## Cs$_{2}$Cd$_{5}$S$_{6}$ (Pm)
DFT-HSE06 results
calculated smallest direct band-gap energy E$_{g}$,dir: 1.84 eV

## Cs$_{3}$Zn$_{4}$Sb$_{5}$O$_{18}$ (C2/m)
DFT-HSE06 results
calculated smallest direct band-gap energy E$_{g}$,dir: 2.17 eV

## Zr$_{3}$N$_{2}$Se$_{2}$Br$_{2}$ (P-3m1)
DFT-HSE06 results
calculated smallest direct band-gap energy E$_{g}$,dir: 1.80 eV

## TeO3 (R-3c)
DFT-HSE06 results
calculated smallest direct band-gap energy E$_{g}$,dir: 3.05 eV

## Sr2HfGeO6 (C2/m)
HSE06+D3 results
calculated smallest direct band-gap energy E$_{g}$,dir: 6.64 eV
calculated density: 7.24 g/cc

## RbBaCl$_{3}$ (R-3)
DFT-HSE06 results
calculated smallest direct band-gap energy E$_{g}$,dir: 6.49 eV

## PbBiO$_{2}$Cl (Cmcm)
DFT-HSE06 results
calculated smallest direct band-gap energy E$_{g}$,dir: 3.02 eV
measured: optical gap = 2.45 eV (at an unstated temperature, by diffuse reflectance, on a powder)

## Sr2ZrGeO6 (I4/m)
DFT-HSE06 results
calculated smallest direct band-gap energy E$_{g}$,dir: 6.01 eV

## CsRbPd2F6 (Fm-3m)
DFT-r2SCAN results
calculated smallest direct band-gap energy E$_{g}$,dir: 2.13 eV

## CrTaO$_{4}$ (Cmmm)
r2SCAN+U results
calculated smallest direct band-gap energy E$_{g}$,dir: 1.41 eV
measured: CrTaO4 (alloy, P42/mnm): band gap = 2.82 eV (UV-vis diffuse reflectance)

## CaTa$_{2}$O$_{4}$ (Pmc2$_{1}$)
DFT-HSE06 results
calculated smallest direct band-gap energy E$_{g}$,dir: 2.65 eV

## macedonite (PbTiO$_{3}$)
DFT-HSE06 results
calculated smallest direct band-gap energy E$_{g}$,dir: 3.98 eV

## Li$_{2}$MnF$_{6}$ (I-42d)
DFT-r2SCAN results
calculated smallest direct band-gap energy E$_{g}$,dir: 3.52 eV

## BaCr$_{2}$O$_{4}$ (Fd-3m)
DFT-PBE results
calculated smallest direct band-gap energy E$_{g}$,dir: 1.61 eV

## Fr2NaSbCl6 (R-3m, No. 166)
HSEsol results
calculated smallest direct band-gap energy E$_{g}$,dir: 4.21 eV
calculated E$_{gap}$ with SO coupling: 3.80 eV
calculated density: 4.18 g/cc
E$_{compound}$ − E$_{competing}$ phases: 9 meV atom⁻¹

## sodium bismuth fluoride (Pmmn, No. 59)
DFT-HSE06 results
calculated smallest direct band-gap energy E$_{g}$,dir: 6.25 eV
calculated density: 5.57 g/cc

## Cs$_{2}$Zn$_{2}$BeSe$_{4}$ (Ibam)
r2SCAN+rVV10 results
calculated smallest direct band-gap energy E$_{g}$,dir: 3.24 eV

## Ba$_{2}$TaMoO$_{6}$ (P-6m2)
DFT-HSE06 results
calculated smallest direct band-gap energy E$_{g}$,dir: 2.18 eV

## LiMnVF$_{6}$ (P321)
r2SCAN+U results
calculated smallest direct band-gap energy E$_{g}$,dir: 1.87 eV

## K$_{4}$V$_{2}$O$_{7}$ (C2/m)
DFT-HSE06 results
calculated smallest direct band-gap energy E$_{g}$,dir: 5.16 eV

## Y2Bi4Se9 (C2/m)
DFT-HSE06 results
calculated smallest direct band-gap energy E$_{g}$,dir: 2.08 eV

## ordered Cs$_{1.5}$Rb$_{0.5}$O (R-3m)
r2SCAN+rVV10 results
calculated smallest direct band-gap energy E$_{g}$,dir: 1.42 eV

## CuBS2 (Pna21)
r2SCANh results
calculated smallest direct band-gap energy E$_{g}$,dir: 3.30 eV
calculated density: 4.07 g/cc
E$_{compound}$ − E$_{competing}$ phases: -43 meV atom⁻¹
measured: CuBS2 (I-42d): band gap = 3.61 eV (powder, UV-Vis diffuse reflectance)

## Mg2HfTiO6 (R3)
r2SCANh results
calculated smallest direct band-gap energy E$_{g}$,dir: 5.27 eV
calculated density: 5.73 g/cc
E$_{compound}$ − E$_{competing}$ phases: 35 meV atom⁻¹